Computed values

When ThAlBeN3 [Cmcm] is calculated with DFT-PBE, the ΔEf is -1.21 eV atom⁻¹.
When Li2BeC2O6 [C2] is calculated with PBE0, the ΔEf is -1.95 eV atom⁻¹.
We ran r²SCAN+U on VRbO2 [I-42d] and found that its ΔEf is -2.14 eV atom⁻¹.
We ran r²SCAN+rVV10 on Rh6K3Ge2Sb4 [I4/mmm] and found that its ΔEf is -0.53 eV atom⁻¹.
When Ir2ThP2 [P3121] is calculated with DFT-PBE, the ΔEf is -0.91 eV atom⁻¹.
We ran DFT-PBE on spinel zinc chromite and found that its ΔEf is -1.87 eV atom⁻¹. Experiment gives it a formation enthalpy of -1539 kJ/mol (third-law analysis of published high-temperature equilibria).
When magnesium orthotellurate [R-3] is calculated with r²SCAN+rVV10, the ΔEf is -2.39 eV atom⁻¹.
When Ti4H5 [P-43m] is calculated with DFT (r2SCAN), the ΔEf is -0.43 eV atom⁻¹.
We ran DFT (r2SCAN) on Al2Mg2EuN4 [Cm] and found that its ΔEf is -1.25 eV atom⁻¹.
We ran DFT (r2SCAN) on YTlF6 [Amm2] and found that its ΔEf is -3.21 eV atom⁻¹.
We ran DFT (r2SCAN) on V2MgH7 [I4/mmm] (spin-unpolarized) and found that its ΔEf is -0.14 eV atom⁻¹.
When BaSi3P4Se [I212121] is calculated with r²SCAN+rVV10, the ΔEf is -0.51 eV atom⁻¹.